At the PBEsol level, the (110) facet of Ni₂TiSc (P4/mmm) (film thickness 4.3 Å) shows a specific surface energy of 1.5 J/m².
According to LDA, a neutral Mo-on-Se antisite in a sheet of Mo₂SeTe₃ (36-atom simulation cell, with respect to the elemental phases) (remark: doubtful: it includes the strain energy of another functional's geometry) has a formation enthalpy of 4.8 eV.
According to OFR2, Ru₂Ti₃Hf₅ (P1) has a DOS within ~0.4 eV of E_F of 1.093 states/eV per atom.
At the LDA level, Y₄SiSbTe₂ (P2/m) shows a DOS within ~0.4 eV of E_F of 0.307 states/eV per atom.
According to optB88-vdW, MnP-type tungsten monophosphide has a theoretical electronic band gap of 0.0 eV. Experimentally, it has a band gap of 0 eV (B31, a metal, no gap).
At the r²SCAN+SOC level, the (001) surface of Ba3Pd4Zn4 (I-43m) (7.9 Å film) shows a specific surface energy of 0.8 J/m².
At the r2SCAN level, Cl substituting for S in TiCu3S4 (P-43m) (1 in 16) shows a lattice constant a of 5.471 Å, an average nearest-neighbor distance at the 4-coordinate dopant site of 2.623 Å and an atomic volume change ΔΩ/Ω_0 of 1.375 %.
According to LDA, a neutral Sc vacancy (site 2 of 3) in Sc5As4Se (Immm) (30-atom cell, from the pure elements) (remark: doubtful: it includes the strain energy of another functional's geometry) has a formation enthalpy of 4.9 eV.
According to PET-OMAD-S (machine-learned potential), Mg4Rh5Ge (P4/mmm) has an enthalpy of formation of -0.5 eV/atom.
At the r²SCAN+SOC level, the (010) facet of Pt₅Rh₆Ta (Cmmm) (film thickness 5.8 Å) shows a DOS within ~0.2 eV of E_F of 1.268 states/eV per atom.
At the PBEsol level, the (311) facet of Ir₃Cr (Pm3̄m) (film thickness 5.7 Å) shows a DOS within ~0.2 eV of E_F of 1.269 states/eV per atom, a spin polarization near E_F of 23.77 % and a largest atomic spin magnetic moment of 2.502 Bohr magnetons.
At the rVV10 level, BiNO4 (Aem2) shows an average electron effective mass of 0.85 mₑ.
At the optPBE-vdW level, Mo3WSi4Ge4 (Immm) (remark: doubtful: it includes the strain energy of another functional's geometry) shows an enthalpy of formation of -0.1 eV/atom.
According to PET-MAD-S 1.6 (machine-learned potential), a Sb dopant on an As site (3-fold site) in In₂SrBa₂As₄ (P1̄) (1 out of 16) has a substitution energy of 0.3 eV.
At the r2SCAN level, Zn₅CuAg₄ (P4/mmm) shows a DOS within ~0.2 eV of E_F of 0.245 states/eV per atom.
At the OFR2 level, neutral H at an interstitial site in Nb₆TaTi (Amm2) (32-atom simulation cell, with respect to the elemental phases) (remark: doubtful: it includes the strain energy of another functional's geometry) shows a formation enthalpy of -0.6 eV.
According to PBEsol+DMFT, AuPdZr₄ (P4/mmm) has a largest screened d-shell local moment in the paramagnetic phase of 0.016 Bohr magnetons and a largest instantaneous d-shell magnetic moment of 0.784 Bohr magnetons.
According to r2SCAN, the (010) facet of SnPbCa₂O₆ (P2₁/c) (film thickness 5.8 Å) has a conduction band minimum below the vacuum level of 4.3 eV.
According to r2SCAN, a neutral missing Sn atom (5-fold site) in BiSn₃Mg₄Sr₂ (P4̄m2) (30-atom simulation cell) has an avg. 1NN radial relaxation around the defect (+ outward, − inward) of -0.513 Å and a largest atomic shift in the host crystal of 2.297 Å.
According to optB88-vdW, Pt₂Ti₂SSe₇ (P3m1) has a DOS within ~0.4 eV of E_F of 0.352 states/eV per atom.
At the HSE06 level, MgLaAgSi2 (I-4m2) shows a DOS within ~0.4 eV of E_F of 0.323 states/eV per atom.
According to r²SCAN+D3(BJ), a Br dopant on a S site (site 2 of 4) in VMoNb₂S₈ (P6̄m2) (1 out of 24) has a substitution energy of 1.0 eV.
At the HSE06 level, the (311) facet of L12 Pt₃V (film thickness 5.8 Å) (remark: doubtful) shows a work function Φ of 4.8 eV.
According to LDA, KTaO₃ (potassium tantalum oxide) (Pm3̄m) has an enthalpy of formation of -3.2 eV/atom. As measured, KTaO3 (Pm-3m) has a formation enthalpy of -1408 kJ/mol (perovskite, powder, calorimetry).